Relaxed structures from a DFT study of interstitial Cl in CdTe (F-43m)

They can include metastable forms and reference structures, such as a clean host or a free molecule. Learned potentials proposed many of the starting structures, and made any amorphous part.

A periodic cell (Cd27ClTe27, charge +1), relaxed in DD-RSH-CAM:
55
Lattice="9.7754 0 -9.7754 0 9.7754 -9.7754 9.7754 9.7754 0" pbc="T T T"
Te 18.248 17.753 -18.251
Te 14.685 14.652 -17.881
Te 11.527 11.546 -17.803
Cd 16.591 19.492 -16.587
Cd 13.024 16.297 -16.272
Te 14.93 17.908 -14.936
Te 8.212 11.328 -14.756
Te 11.424 8.075 -14.692
Te 17.886 14.653 -14.682
Te 14.633 11.418 -14.628
Te 11.388 14.743 -14.57
Cd 9.811 9.733 -13.072
Cd 6.513 12.892 -13.12
Cd 6.503 6.53 -13.028
Cd 13.005 13.056 -12.993
Cl 12.51 17.657 -12.516
Te 17.805 11.55 -11.527
Te 11.426 4.88 -11.423
Te 8.175 8.112 -11.435
Te 14.692 8.077 -11.424
Te 11.425 11.33 -11.421
Te 4.91 11.362 -11.372
Te 8.064 14.422 -11.38
Te 14.569 14.759 -11.389
Te 10.684 17.652 -10.693
Cd 9.752 0.623 -9.752
Cd 6.443 3.375 -9.807
Cd 9.787 6.505 -9.785
Cd 6.537 9.689 -9.794
Cd 13.075 9.73 -9.803
Cd 9.763 12.873 -9.76
Cd 6.505 16.181 -9.83
Cd 3.194 6.402 -9.532
Te 8.156 4.877 -8.159
Te 11.434 8.109 -8.173
Te 14.762 11.328 -8.215
Te 4.873 8.122 -8.128
Te 8.112 11.294 -8.112
Te 11.383 14.423 -8.066
Cd 6.521 6.485 -6.521
Cd 3.286 9.747 -6.471
Cd 9.794 9.686 -6.534
Cd 13.124 12.889 -6.515
Cd 6.518 12.98 -6.511
Cd 9.833 16.18 -6.504
Cd 9.802 3.368 -6.446
Te 4.912 4.805 -4.914
Te 8.126 8.119 -4.873
Te 11.373 11.36 -4.913
Cd 3.695 0.288 -3.693
Cd 0.038 3.326 -3.314
Cd 3.299 6.471 -3.296
Cd 6.48 9.746 -3.278
Cd 9.532 6.389 -3.201
Cd 3.316 3.326 -0.029

A periodic cell (Cd27ClTe27, net moment 1 μB), relaxed in DD-RSH-CAM:
55
Lattice="9.7754 0 -9.7754 0 9.7754 -9.7754 9.7754 9.7754 0" pbc="T T T"
Cd 9.758 9.77 -19.463
Te 11.413 11.432 -17.923
Te 14.752 14.549 -17.888
Te 17.926 17.868 -17.882
Cd 6.525 9.767 -16.287
Cd 12.95 9.76 -16.265
Cd 13.114 16.242 -16.344
Te 11.363 8.086 -14.662
Te 8.166 11.387 -14.677
Te 17.902 14.571 -14.65
Te 11.354 14.753 -14.697
Te 14.689 17.871 -14.677
Te 14.365 11.542 -14.641
Cd 3.316 9.762 -13.065
Cd 6.54 13.016 -13.052
Cd 9.774 9.763 -13.034
Cd 12.867 13.192 -12.955
Cd 16.298 16.242 -13.045
Cd 9.83 16.28 -12.859
Cd 15.97 10.278 -12.729
Te 11.385 4.78 -11.485
Te 14.765 8.076 -11.505
Te 8.156 8.089 -11.435
Te 4.905 11.388 -11.422
Te 11.412 11.362 -11.396
Te 8.144 14.625 -11.385
Te 14.62 14.706 -11.361
Te 11.422 17.989 -11.364
Te 17.905 11.522 -11.139
Cd 9.827 6.469 -9.851
Cd 13.153 9.734 -9.886
Cd 6.545 9.754 -9.834
Cd 9.799 13.017 -9.783
Cd 3.236 6.573 -9.723
Cd 6.526 16.258 -9.731
Cd 6.45 3.396 -9.63
Te 11.565 8.049 -8.307
Te 8.2 11.336 -8.234
Te 14.658 11.367 -8.151
Te 8.183 4.956 -8.113
Te 4.873 8.211 -8.133
Te 11.412 14.639 -8.145
Cd 9.982 9.747 -6.724
Cd 6.394 6.498 -6.555
Cd 9.781 3.271 -6.517
Cd 13.046 13.013 -6.525
Cd 9.747 16.205 -6.488
Cd 6.579 12.811 -6.436
Te 8.55 7.715 -5.257
Te 4.881 4.852 -4.887
Te 11.475 11.34 -4.937
Cl 7.97 10.603 -4.781
Cd 3.228 6.482 -3.267
Cd 9.708 12.848 -3.307
Cd 3.286 3.288 -0.016

A periodic cell (Cd27ClTe27, charge -1), relaxed in DD-RSH-CAM:
55
Lattice="9.7754 0 -9.7754 0 9.7754 -9.7754 9.7754 9.7754 0" pbc="T T T"
Cd 9.783 9.783 -19.546
Te 14.659 14.681 -18.042
Te 11.4 11.406 -17.91
Te 17.922 17.925 -17.918
Cd 13.02 9.768 -16.27
Cd 16.247 13.102 -16.245
Cd 13.079 16.268 -16.213
Te 18.044 14.677 -14.659
Te 14.655 18.091 -14.657
Te 11.383 8.168 -14.632
Te 14.654 11.298 -14.643
Te 8.143 11.407 -14.641
Te 11.252 14.672 -14.646
Cl 14.648 14.69 -14.647
Cd 13.059 13.107 -13.053
Cd 16.209 16.26 -13.08
Cd 9.797 3.276 -13.013
Cd 13.012 6.542 -13.008
Cd 9.749 9.79 -12.976
Cd 16.283 9.763 -13.008
Te 11.377 4.913 -11.377
Te 8.095 8.12 -11.422
Te 14.633 8.168 -11.381
Te 4.884 11.412 -11.378
Te 11.4 11.424 -11.403
Te 17.921 11.403 -11.396
Te 8.137 14.655 -11.384
Te 11.4 17.919 -11.401
Te 14.648 14.668 -11.246
Cd 13.013 3.279 -9.788
Cd 16.292 6.549 -9.804
Cd 9.752 6.579 -9.753
Cd 6.532 9.784 -9.766
Cd 12.977 9.792 -9.75
Cd 9.758 13.017 -9.755
Cd 6.527 3.253 -9.737
Cd 3.236 6.542 -9.715
Te 8.139 4.899 -8.138
Te 11.414 8.126 -8.1
Te 4.883 8.161 -8.13
Te 8.116 11.417 -8.12
Te 14.644 11.402 -8.147
Te 11.385 14.653 -8.138
Cd 6.533 0.055 -6.528
Cd 3.253 3.267 -6.509
Cd 9.74 3.257 -6.517
Cd 0.035 6.546 -6.511
Cd 6.506 6.527 -6.506
Cd 9.764 9.789 -6.529
Te 4.868 4.895 -4.87
Te 8.131 8.159 -4.885
Te 11.381 11.411 -4.888
Cd 3.237 0.066 -3.235
Cd 6.506 3.27 -3.245
Cd 9.718 6.542 -3.234

A periodic cell (Cd27ClTe27, net moment 1 μB), relaxed in DD-RSH-CAM:
55
Lattice="9.7754 0 -9.7754 0 9.7754 -9.7754 9.7754 9.7754 0" pbc="T T T"
Te 18 17.86 -18.003
Te 11.462 11.474 -17.851
Te 14.673 14.621 -17.905
Cd 13.082 16.323 -16.265
Te 14.986 17.952 -14.988
Te 11.4 8.095 -14.692
Te 8.206 11.431 -14.688
Te 14.65 11.371 -14.652
Te 17.909 14.619 -14.676
Te 11.422 14.715 -14.631
Cd 9.803 9.769 -13.067
Cd 16.273 16.323 -13.085
Cd 6.461 12.933 -13.046
Cd 13.037 13.049 -13.033
Cd 9.669 16.198 -12.977
Cl 12.727 17.42 -12.711
Te 17.854 11.474 -11.472
Te 11.425 4.889 -11.425
Te 8.166 8.124 -11.45
Te 14.689 8.095 -11.406
Te 4.866 11.33 -11.372
Te 11.422 11.373 -11.421
Te 8.063 14.488 -11.389
Te 14.635 14.716 -11.426
Te 10.658 17.463 -10.662
Cd 6.486 3.353 -9.827
Cd 9.797 6.536 -9.796
Cd 6.528 9.695 -9.784
Cd 13.07 9.767 -9.803
Cd 9.76 12.954 -9.761
Cd 6.53 16.223 -9.782
Cd 9.707 0.337 -9.71
Cd 12.979 16.2 -9.673
Te 8.173 4.885 -8.177
Te 11.45 8.122 -8.169
Te 14.693 11.427 -8.211
Te 4.873 8.089 -8.147
Te 8.131 11.306 -8.131
Te 11.389 14.488 -8.07
Cd 6.745 0.137 -6.739
Cd 9.821 3.356 -6.482
Cd 6.526 6.478 -6.529
Cd 3.273 9.732 -6.512
Cd 9.787 9.692 -6.528
Cd 13.049 12.928 -6.469
Cd 6.522 12.974 -6.52
Cd 9.785 16.221 -6.534
Te 4.893 4.829 -4.9
Te 8.144 8.086 -4.878
Te 11.377 11.324 -4.87
Cd 3.645 0.15 -3.638
Cd 0.029 3.287 -3.275
Cd 3.289 6.513 -3.291
Cd 6.514 9.731 -3.274
Cd 3.271 3.288 -0.018

A periodic cell (Cd27ClTe27, charge -1), relaxed in HSE06:
55
Lattice="9.7754 0 -9.7754 0 9.7754 -9.7754 9.7754 9.7754 0" pbc="T T T"
Cd 19.541 19.531 -19.529
Te 11.392 11.398 -17.941
Te 14.676 14.62 -17.918
Te 17.894 17.894 -17.946
Cd 12.98 9.755 -16.314
Cd 19.542 16.317 -16.317
Te 11.393 8.12 -14.669
Te 8.132 11.381 -14.682
Te 14.491 11.392 -14.669
Te 11.397 14.654 -14.682
Te 17.903 14.796 -14.674
Te 14.641 17.898 -14.692
Cd 6.487 6.55 -13.031
Cd 13.024 6.507 -13.023
Cd 9.768 9.768 -13.047
Cd 12.985 13.046 -13.02
Cd 9.78 16.259 -13.027
Cd 13.051 19.528 -13.039
Te 11.377 4.846 -11.445
Te 8.148 8.125 -11.415
Te 14.666 8.137 -11.436
Te 4.873 11.395 -11.421
Te 11.395 11.377 -11.41
Te 8.13 14.647 -11.415
Te 14.649 14.651 -11.405
Te 11.397 17.903 -11.407
Te 17.9 11.39 -11.271
Cd 13.024 3.276 -9.789
Cd 9.796 6.502 -9.794
Cd 16.247 6.499 -9.794
Cd 13.024 9.733 -9.797
Cd 6.495 9.754 -9.825
Cd 9.78 13.039 -9.815
Cd 13.027 16.29 -9.771
Cd 6.489 3.259 -9.742
Te 8.14 11.385 -8.308
Te 8.149 4.873 -8.162
Te 4.88 8.133 -8.15
Te 11.386 8.136 -8.154
Te 14.641 11.371 -8.165
Te 11.396 14.645 -8.154
Cd 13.024 6.498 -6.566
Cd 9.769 3.253 -6.523
Cd 6.496 6.47 -6.538
Cd 9.713 9.804 -6.492
Cd 16.276 9.759 -6.536
Cd 6.553 12.966 -6.472
Cd 13.052 13.024 -6.536
Te 4.872 4.867 -4.894
Te 8.137 7.983 -4.902
Cl 8.122 11.39 -4.902
Te 11.524 11.382 -4.905
Cd 6.511 3.252 -3.271
Cd 6.55 9.821 -3.328
Cd 9.705 12.982 -3.315

A periodic cell (Cd27ClTe27, charge -1), relaxed in DD-RSH-CAM:
55
Lattice="9.7754 0 -9.7754 0 9.7754 -9.7754 9.7754 9.7754 0" pbc="T T T"
Cd 19.542 19.53 -19.529
Te 11.393 11.4 -17.942
Te 14.68 14.616 -17.914
Te 17.892 17.893 -17.947
Cd 12.979 9.754 -16.315
Cd 19.543 16.317 -16.319
Te 11.393 8.119 -14.667
Te 8.132 11.381 -14.682
Te 14.489 11.392 -14.669
Te 11.398 14.656 -14.684
Te 17.902 14.798 -14.674
Te 14.64 17.897 -14.694
Cd 13.025 6.507 -13.021
Cd 6.485 6.55 -13.03
Cd 9.768 9.768 -13.047
Cd 12.985 13.047 -13.019
Cd 9.781 16.259 -13.025
Cd 13.052 19.527 -13.038
Te 11.374 4.843 -11.449
Te 8.15 8.124 -11.414
Te 14.671 8.142 -11.44
Te 4.872 11.397 -11.42
Te 11.396 11.376 -11.409
Te 8.128 14.649 -11.414
Te 14.649 14.652 -11.405
Te 11.398 17.903 -11.406
Te 17.9 11.39 -11.269
Cd 13.024 3.277 -9.789
Cd 9.799 6.501 -9.794
Cd 16.245 6.499 -9.794
Cd 13.024 9.73 -9.797
Cd 6.493 9.753 -9.826
Cd 9.781 13.04 -9.816
Cd 13.028 16.29 -9.771
Cd 6.488 3.26 -9.742
Te 8.14 11.385 -8.309
Te 8.15 4.874 -8.163
Te 14.639 11.369 -8.165
Te 11.396 14.646 -8.154
Te 4.88 8.133 -8.15
Te 11.381 8.141 -8.149
Cd 13.024 6.498 -6.569
Cd 9.769 3.252 -6.523
Cd 6.494 6.469 -6.539
Cd 9.709 9.808 -6.488
Cd 16.276 9.759 -6.536
Cd 6.557 12.962 -6.468
Cd 13.053 13.025 -6.537
Te 4.871 4.867 -4.893
Te 8.137 7.981 -4.902
Cl 8.123 11.39 -4.903
Te 11.526 11.382 -4.904
Cd 6.511 3.251 -3.271
Cd 6.554 9.825 -3.332
Cd 9.701 12.978 -3.319

A periodic cell (Cd27ClTe27, atomic moments summing to 0.6 μB), relaxed in r2SCAN+rVV10:
55
Lattice="9.7754 0 -9.7754 0 9.7754 -9.7754 9.7754 9.7754 0" pbc="T T T"
Cd 16.219 16.243 -19.497
Te 17.963 17.89 -18.008
Te 11.406 11.42 -17.881
Te 14.587 14.681 -17.825
Cd 13.015 9.763 -16.268
Cd 12.981 16.365 -16.072
Te 14.957 17.946 -14.807
Te 11.381 8.126 -14.658
Te 14.646 11.39 -14.653
Te 17.908 14.652 -14.693
Te 8.139 11.407 -14.624
Te 11.349 14.567 -14.598
Cd 9.794 3.359 -13.021
Cd 6.606 6.549 -13.016
Cd 13.026 6.532 -13.022
Cd 9.782 9.781 -13.017
Cd 16.229 9.752 -13.013
Cd 6.392 12.922 -12.99
Cd 13.01 12.981 -13.006
Cd 9.573 16.092 -12.989
Te 17.907 11.436 -11.485
Te 14.672 14.679 -11.477
Te 11.403 4.927 -11.354
Te 8.189 8.145 -11.351
Te 14.638 8.126 -11.357
Te 11.396 11.373 -11.352
Te 4.781 11.292 -11.336
Te 7.977 14.486 -11.313
Te 11.009 17.571 -10.981
Cd 9.723 0.177 -9.755
Cd 6.541 3.313 -9.834
Cd 3.37 6.485 -9.753
Cd 13.025 3.302 -9.737
Cd 9.806 6.551 -9.68
Cd 6.548 9.771 -9.733
Cd 13.03 9.769 -9.721
Cd 9.726 12.966 -9.722
Te 14.703 11.442 -8.194
Te 11.369 14.679 -8.209
Te 8.134 4.88 -8.129
Te 4.89 8.137 -8.113
Te 11.429 8.156 -8.056
Te 8.163 11.328 -8.046
Cd 6.685 0.087 -6.671
Cd 3.33 3.406 -6.647
Cd 9.75 3.256 -6.497
Cd 6.507 6.513 -6.492
Cd 6.493 13.022 -6.542
Cd 9.767 16.292 -6.526
Cd 9.836 9.731 -6.325
Te 11.413 11.667 -5.01
Te 4.891 4.882 -4.853
Te 8.067 8.094 -4.818
Cl 11.595 8.255 -4.103
Cd 3.584 0.316 -3.756
